First-principles data

We ran PET-OMAD-S (machine-learned potential) on Ge3Si2 [R-3m] (-1.2% biaxial strain in the (0001) plane) and found that its E$_{strained}$ − E$_{unstrained}$ is 3.267 meV per atom and its mean in-plane stress (negative in compression) is -2.062 GPa. When ordered Sn$_{0.5}$Si$_{0.125}$Ge$_{0.375}$ [Cm] (+3% biaxial strain in the (001) plane) is calculated with PBEsol, the average volume per atom is 29.1 Å3/atom. When KSr$_2$AsCl$_2$ [P-6m2] is calculated with PBEsol, the average volume per atom is 30.9 Å3/atom. When CdHgBe2S4 [P3m1] (+1.5% uniaxial strain along [0001]) is calculated with PBE+rVV10L, the average volume per atom is 19.8 Å3/atom. We ran PBE on SrFe$_2$P$_4$O$_{14}$ [P-1] (spins alternating (001) planes) and found that its ρ is 3.365 g cm⁻³ and its average nearest-neighbor distance is 1.625 angstrom. When TaWRu$_2$ intermetallic [Pmmm] (at 20 GPa) is calculated with PBEsol, the average volume per atom is 14.2 Å3/atom. We ran PBE on PbSrNF [R3m] and found that its electron effective mass m* is 0.27 m0. We ran MACE-MPA-0 (machine-learned potential) on CaCl2 [P42/mnm] and found that its average volume per atom is 29.3 Å3/atom. Measurements on CaCl2 (Pnnm) find a volume of 28.09 Å³/atom (diffraction). When AuCuIn8 [C222] (-4.5% biaxial strain in the (001) plane, other dimensions held) is calculated with PET-OMat-S (machine-learned potential), the E$_{strained}$ − E$_{unstrained}$ is 33.53 meV per atom and the mean in-plane stress (negative in compression) is -5.317 GPa. We ran PW91 on GeSb$_2$S$_4$ [I-4m2] (remark: without LO-TO splitting) and found that its top zone-centre optical mode is 216 cm⁻¹. When PbSi$_2$C$_3$ [Imm2] (+1.6% uniaxial strain along [010]) is calculated with PBEsol+D3(BJ) (remark: doubtful), the hole effective mass (harmonic mean over directions) is 0.876 m0. When strontium calcium titanium oxide (SrCaTi$_2$O$_6$) [I-42m] (-0.8% biaxial strain in the (001) plane) is calculated with LDA (remark: doubtful), the electron effective mass m* is 0.81 m0. When SnGe$_6$Pb [P3m1] is calculated with r²SCAN, the average volume per atom is 26.6 Å3/atom. When wurtzite AlN [P63mc] is calculated with PBEsol, the bulk modulus B is 202 GPa. Experimentally, AlN (P63mc) has a bulk modulus of 207.9 GPa (wurtzite). We ran LDA on Pt2Al3 [P-3m1] (at 4 GPa) and found that its D(E) averaged from about 0.2 eV below to about 0.2 eV above E$_F$ is 0.167 states/eV per atom. We ran PBE on Pb [Fd-3m] (at 1.5 GPa) and found that its D(E) averaged from about 0.2 eV below to about 0.2 eV above E$_F$ is 0.228 states/eV per atom and its average Fermi velocity is 9.374 10⁵ m/s. We ran PET-MAD-S 1.6 (machine-learned potential) on HfNbCN [P4/mmm] (remark: without LO-TO splitting) and found that its top zone-centre optical mode is 596 cm⁻¹. When scandium tantalum phosphide (ScTaP$_2$) [P-3m1] is calculated with PBEsol, the lattice parameter a is 3.605 angstrom, the lattice parameter c is 12.05 angstrom, the ρ is 7.045 g cm⁻³, the average nearest-neighbor distance is 2.529 angstrom, the shortest Sc–neighbor distance in the first coordination shell is 2.560 angstrom and the longest Sc bond length in the first coordination shell is 2.677 angstrom. We ran HSE03 on PbTiO2S [Amm2] and found that its theoretical smallest valence-to-conduction band gap at the same k-point is 1.984 eV. When ordered In$_{0.5}$Ga$_{0.5}$Se [P-3m1] is calculated with PBE+D3(BJ), the theoretical band gap is 0.38 eV. We ran r²SCAN on CuGeO$_2$ [P4/nmm] (at 5 GPa) and found that its average volume per atom is 13.2 Å3/atom. We ran MACE-MPA-0 (machine-learned potential) on BaAl2ZrO6 [P4/mmm] and found that its polycrystalline shear modulus in the Voigt-Reuss-Hill approximation is 109.6 GPa, its VRH Young's modulus is 272.2 GPa, its c$_{11}$ is 286.4 GPa, its c$_{12}$ is 153.6 GPa, its c$_{13}$ is 100.5 GPa and its c$_{33}$ is 298.6 GPa. We ran LDA on vanadium molybdenum nitride (VMo$_3$N$_4$) [P2/m] (on the lattice of NbMo3N4) and found that its D(E) averaged from about 0.2 eV below to about 0.2 eV above E$_F$ is 0.551 states/eV per atom. When CdI2-type ZrTe$_2$ is calculated with rVV10, the electronic density of states at the Fermi level N(E$_F$) is 0.315 states/eV per atom, the average Fermi velocity is 3.922 10⁵ m/s, the polycrystalline shear modulus in the Voigt-Reuss-Hill approximation is 19.64 GPa, the VRH Young's modulus is 48.44 GPa, the c$_{11}$ is 69.62 GPa and the c$_{12}$ is 16.16 GPa.